DFT results

Q: What does GFN1-xTB (tight binding) give for AlB₄N₅ in I-4m2 ((001) plane strained biaxially by -0.75%)?
A: The energy relative to the unstrained cell is 1.569 meV/atom and the mean in-plane stress, positive in tension is -4.910 GPa.

Task: estimate the rigid-ion Morse (force field) result for high-pressure clinoenstatite (MgSiO₃) in C2/c ((001) plane strained biaxially by -0.75%) (remark: without LO-TO splitting).
Answer: highest zone-center phonon 1006 cm⁻¹
In experiments on unstrained MgSiO3 (R-3), the highest zone-centre phonon is 802 cm⁻¹ (powder, 293 K, Raman spectroscopy).

Task: estimate the r2SCAN result for Ni3InSn2 in P6/mmm (-1.5% biaxial strain in the (0001) plane).
Answer: volume 16.6 Å³ per atom

Task: estimate the PBEsol result for Ba3Bi4O9 in R32.
Answer: formation energy -1.86 eV per atom

Q: What does r2SCAN give for In₄AlSbP₄ in Imm2?
A: The electron effective mass is 0.09 electron masses.

Q: What does r2SCAN give for Pb₃HgTe₄ in C2/m?
A: The mean distance from the Hg site to its 6 nearest neighbours is 3.135 Å.

Q: What does r2SCAN give for Cd₂Zr₃O₈ in C2/m?
A: The electron effective mass is 0.49 electron masses.

Q: What does r2SCAN give for BaSrScSbO₆ in F-43m (remark: doubtful: the cell and its end members may not have kept one structure)?
A: The energy of mixing from Ba2ScSbO6 and Sr2ScSbO6 in the Fm-3m structure is 5.272 meV/atom.

Task: estimate the DD-PBE0+SOC result for SiGeO₄ in P1 (at 6 GPa).
Answer: computed smallest direct gap 8.591 eV

Q: What does DD-r²SCANH give for RbVBr6 in C2/m (on the lattice of CsVBr6)?
A: The computed smallest direct gap is 1.456 eV.

Q: What does r2SCAN give for B2 CoGa in Pm-3m (+6.75% shear strain between [001] and [110])?
A: The mean distance to the nearest neighbour is 2.385 Å, the shortest distance from Co to its first shell of neighbours is 2.385 Å and the longest distance from Co to its first shell of neighbours is 2.542 Å.

Task: estimate the r2SCAN result for In₂NAs in P3m1 (remark: without LO-TO splitting).
Answer: highest zone-center phonon 531 cm⁻¹

Q: What does PET-OMat-S (machine-learned potential) give for Mg₃BiI₃ in Pm?
A: The volume is 42.4 Å³ per atom.

Q: What does PBEsol give for ScGa₂Al₂N₅ in R3m?
A: The computed smallest direct gap is 2.562 eV.

Q: What does PBEsol give for SrPtGeSi₂ in Fmm2?
A: The volume is 18.9 Å³ per atom.

Q: What does PBEsol give for MgZn2In2O6 in R3m?
A: The electron effective mass is 0.20 electron masses.

Q: What does HSE06 give for Zr₂RuSi₂ in Immm (uniaxial [001] strain of +1%)?
A: The density of states within about 0.2 eV of the Fermi level is 0.427 states/eV per atom, the energy relative to the unstrained cell is 1.501 meV/atom and the uniaxial stress, positive in tension is 2.956 GPa.

Task: estimate the PBEsol result for MoPtZn in P4mm.
Answer: elastic constant C33 242.5 GPa, elastic constant C44 106.3 GPa, Drude plasma energy (mean over directions) 5.369 eV, Drude plasma energy (in the basal plane) 5.767 eV, Drude plasma energy (along c) 4.467 eV and resistivity times mean free path, ρλ (mean over directions) 10.57 10⁻¹⁶ Ω m²

Q: What does LDA+SOC give for 2H-WS2 in P63/mmc (+2.25% shear strain between [0001] and [1-100])?
A: The computed smallest direct gap is 1.623 eV.
Experimentally, unstrained WS2 (P63/mmc) has a smallest direct gap of 1.98 eV (300 K, A exciton transition energy, exciton binding not added).

Task: estimate the r2SCAN result for In₂Ga₃AlAs₆ in P3m1.
Answer: formation energy -0.43 eV per atom

Q: What does PET-OMAD-S (machine-learned potential) give for BaLaCu₂Ge₂ in P4mm?
A: The elastic constant C44 is 10.99 GPa, the Poisson's ratio (Hill average) is 0.267, the longitudinal speed of sound in a polycrystal is 3.245 km/s, the transverse speed of sound in a polycrystal is 1.830 km/s and the elastic Debye temperature is 212.7 K.

Task: estimate the PET-MAD-S 1.6 (machine-learned potential) result for AgZrSe2 in P-3m1.
Answer: formation energy -1.00 eV per atom

Task: estimate the PBEsol result for BaSrSi4 in C2221.
Answer: transverse speed of sound in a polycrystal 2.968 km/s and elastic Debye temperature 341.8 K

Task: estimate the r2SCAN result for Be₂Zn₄Se₄STe in P1.
Answer: formation energy -0.79 eV per atom